DFT results

Calculations on C₃H₆N₁₀Se₃ (#1) (2 GPa) with r2SCAN+D3(BJ) yield a calculated energy band gap of 0.30 eV.

With HISS, we obtain for UMn₂Ge₂ (#139) a calculated energy band gap of 0.00 eV. Measurements on UMn2Ge2 (I4/mmm) find a band gap of 0 eV (a metal, no gap).

Calculations on SrO₂ (strontium peroxide) (#62) (under biaxial strain of +1.6% in the (001) plane) with HSE yield a calculated energy band gap of 4.40 eV.

Calculations on La8Sb3As2S3 (C2/m) (+0.5% uniaxial strain along [001]) with r²SCAN yield a calculated energy band gap of 0.00 eV.

With M06-SX, we obtain for Y₂Pt₄CdGa (#164) a calculated energy band gap of 0.00 eV.

With LDA, we obtain for Hf5MoCo4 (P4/mmm) (+4.5% shear strain between [100] and [001]) a calculated energy band gap of 0.00 eV.

Calculations on Pb3Cd2S5 (R-3m) with HSE yield a calculated energy band gap of 1.46 eV.

Calculations on K₂Li₂HfS₄ (#12) (sheared by +2.25% between the [010] and [001] axes) with r2SCAN+rVV10+SOC yield a calculated energy band gap of 1.85 eV.

Calculations on SiCl₃ (#148) (under biaxial strain of -1.6% in the (0001) plane) with HSE06+D3 yield a calculated energy band gap of 6.39 eV.

Calculations on C₁₀HgMn₂O₁₀ (#2) with rVV10 yield a calculated energy band gap of 2.58 eV.

With rev-vdW-DF2, we obtain for CCl₂F₃I (#64) (uniaxial [001] strain of +2.4%) a calculated energy band gap of 1.97 eV.

With M06-SX, we obtain for Pb3SeTe2 (C2/c) a calculated energy band gap of 1.10 eV.

With GW (G₀W₀@PBEsol), we obtain for B2 RuGa (under biaxial strain of +1.5% in the (001) plane) a calculated energy band gap of 0.00 eV.

With HSE12s, we obtain for Nb2Ir2GaBi (I-42d) a calculated energy band gap of 1.12 eV.

Calculations on TiMnV₄Mo₂ (#59) (under biaxial strain of -0.8% in the (001) plane) with r²SCAN yield a calculated energy band gap of 0.00 eV.

With GGA-PBEsol, we obtain for Ga₆AlInAs₇Sb (#8) (uniaxial [001] strain of -1%) a calculated energy band gap of 0.27 eV.

With r2SCAN+D3(BJ), we obtain for Al₅PAs₄ (#166) (uniaxial [0001] strain of +3.6%) a calculated energy band gap of 0.00 eV.

Calculations on TaRuCoPt (#47) with HSE yield a calculated energy band gap of 0.00 eV.

Calculations on Mn₂Cl₂BrI (#160) with SCAN+rVV10 yield a calculated energy band gap of 1.69 eV.

Calculations on Pb2Zn3S5 (R3m) (at 1.5 GPa) with HSE yield a calculated energy band gap of 1.35 eV.

Calculations on YF₃ (yttrium fluoride) (#59) with r²SCAN yield a calculated energy band gap of 7.62 eV.

With GW (G₀W₀@r2SCAN), we obtain for Ba₃In₂As₂P₂ (#8) (under biaxial strain of +0.75% in the (001) plane) a calculated energy band gap of 0.72 eV.

Calculations on Ta2Nb2Ir5 (Immm) with SCAN+rVV10 yield a calculated energy band gap of 0.00 eV.

With evGW0@r2SCAN, we obtain for Mg₂PbZnTe₄ (#6) a calculated energy band gap of 1.43 eV.